Crystal  Space group  Case  lab value  Theory  Remark  Result
scandium mononitride  No. 194  -  ScN (Fm-3m): volume = 11.39 Å³/atom (diffraction)  SevenNet-l3i5 (machine-learned potential)  -  volume per atom 13.6 A^3/atom
chalcopyrite magnesium silicon nitride  No. 122  at 5 GPa  -  DFT-PBE  -  wavenumber of the lowest-lying optical phonon at the Brillouin zone centre (negative if imaginary) 298.4 cm⁻¹; orientationally averaged electronic relative permittivity εr,∞ 4.409
Mg2C  Fm-3m  -  -  DFT (LDA)  doubtful  harmonic average of the effective mass of holes over crystal directions 0.388 m_0
LaZnPO  No. 129  -0.5% biaxial strain in the (100) plane  -  PET-OMAD-S (machine-learned potential)  -  volume per atom 17.4 A^3/atom
TiMoN2  No. 156  -3% biaxial strain in the (0001) plane, other dimensions held  -  PET-OMat-S (machine-learned potential)  -  E(ε) − E(0) 41.25 meV per atom; half-trace of the in-plane stress tensor (compression negative) -23.93 GPa
high quartz (silicon dioxide)  -  -1.6% biaxial strain in the (0001) plane  unstrained SiO2 (P42/mnm): optical gap = 8.75 eV (single crystal, 290 K, optical absorption threshold)  DFT-PBE  -  computed lowest direct bandgap 5.960 eV
CdI2-type magnesium iodide  No. 164  +3.38% shear strain between [1-100] and [11-20]  -  PBE+D3(BJ)  -  mean nearest-neighbor separation 2.887 Å; shortest I nearest-neighbour distance 2.887 Å; longest center-to-vertex distance in the I coordination polyhedron 2.936 Å
Cs2CuBiF6  No. 123  -  -  PET-MAD-S 1.6 (machine-learned potential)  -  wavenumber of the lowest-lying optical phonon at the Brillouin zone centre (negative if imaginary) -29.67 cm⁻¹
Na2H  No. 164  -  -  DFT (LDA)  -  ρ_calc 1.348 g/cm³; mean nearest-neighbor separation 2.397 Å; lattice constant a 3.343 Å; c 5.981 Å; average distance from the Na site to its 3 nearest neighbors 2.397 Å
WZ aluminum arsenide  -  -  AlAs (F-43m): bulk modulus = 77.2 GPa  DFT-PBEsol  -  incompressibility 72 GPa
L11 NiCu  -  -  -  DFT-PBE  -  N(E) within ~0.2 eV of EF 0.910 states/eV per atom; mean Fermi speed 3.307 10⁵ m/s
InGaAlAs3  No. 186  -  -  DFT-r2SCAN  -  transverse sound velocity vt of the polycrystalline aggregate 2.781 km s⁻¹; θD from elastic constants 316.3 K
Al2B2SbP3  No. 42  -  -  DFT-PBEsol  -  volume per atom 17.3 A^3/atom
C14 Laves phase TiFe2  P63/mmc  -  volume = 12.89 Å³/atom (diffraction)  EAM (force field)  -  volume per atom 13.3 A^3/atom
La2ScAlO6  P4/mmm  at 6 GPa  -  MACE-MPA-0 (machine-learned potential)  -  volume per atom 11.9 A^3/atom
Tl2TaNbO6  P4/mmm  +2% uniaxial strain along [110]  -  MACE-MPA-0+D3(BJ) (machine-learned potential)  -  E(ε) − E(0) 3.610 meV per atom; uniaxial stress σ (positive in tension) 4.287 GPa
calcium metaniobate  No. 136  -  -  DFT-PBEsol  -  harmonic average of the effective mass of holes over crystal directions 2.411 m_0
Na2NiAlF7  Imma  -  Na2NiAlF7 (phase not stated): ordered moment = 1.1 μB (for Ni, 4.2 K, neutron diffraction)  DFT-HSE06  -  maximum local spin moment 1.759 μ_B
B11 ZrAg  No. 129  -1.5% biaxial strain in the (100) plane  -  DFT (LDA)  without LO-TO splitting  highest Γ-point phonon frequency 221 cm⁻¹
TiWCN  No. 156  -2% uniaxial strain along [0001]  -  DFT-PBEsol  -  lattice constant a 2.897 Å; c 5.449 Å; ρ_calc 10.81 g/cm³; mean nearest-neighbor separation 2.147 Å; shortest C nearest-neighbour distance 2.134 Å; longest center-to-vertex distance in the C coordination polyhedron 2.173 Å
SnGeSi10  No. 8  -3% biaxial strain in the (100) plane  -  MACE-MPA-0 (machine-learned potential)  -  E(ε) − E(0) 22.15 meV per atom; half-trace of the in-plane stress tensor (compression negative) -5.517 GPa
FeCo3S8  No. 148  +2% biaxial strain in the (0001) plane, other dimensions held  -  PET-OMat-S (machine-learned potential)  -  E(ε) − E(0) 10.68 meV per atom; half-trace of the in-plane stress tensor (compression negative) 5.952 GPa
Y2GeSiO7  No. 8  -  -  SevenNet-0+D3(BJ) (machine-learned potential)  -  volume per atom 13.8 A^3/atom
sodium tetrafluoroantimonate  No. 166  -  -  HSE06@PBE  -  computed Eg 5.00 eV
Zn3SeTe2  No. 119  -  -  DFT-PBEsol  without LO-TO splitting  highest Γ-point phonon frequency 207 cm⁻¹
In2GaAlN4  No. 8  -  -  DFT-PBE  -  computed lowest direct bandgap 0.583 eV
Ag3SnP7  No. 11  +3% biaxial strain in the (001) plane  unstrained Ag3SnP7 (P21/m): volume = 19.82 Å³/atom (diffraction)  PET-MAD-S 1.6 (machine-learned potential)  -  volume per atom 21.1 A^3/atom
AlB3P4  No. 215  -  -  GFN1-xTB (tight binding)  -  GH 76.59 GPa; Young's modulus (Voigt–Reuss–Hill average) 190.5 GPa; single-crystal elastic constant C11 206.9 GPa; single-crystal elastic constant C12 82.23 GPa; single-crystal elastic constant C44 87.89 GPa
WNb2Mo3Co7  No. 160  -  -  DFT-r2SCAN  -  total magnetic moment per atom 0.87 μB/atom
Ge  P43212  -  Ge (Fd-3m): shear modulus = 55.3 GPa, Young's modulus = 131.1 GPa (298 K)  PW91  -  GH 41.27 GPa; Young's modulus (Voigt–Reuss–Hill average) 97.82 GPa; single-crystal elastic constant C11 134.9 GPa; single-crystal elastic constant C12 19.74 GPa; single-crystal elastic constant C13 24.72 GPa
MgCdCo4O8  No. 216  -1.5% biaxial strain in the (110) plane  -  DFT-PBE  -  computed Eg 0.59 eV
CrFeCoZn  No. 216  -  -  DFT-PBEsol  doubtful  N(E) within ~0.2 eV of EF 1.338 states/eV per atom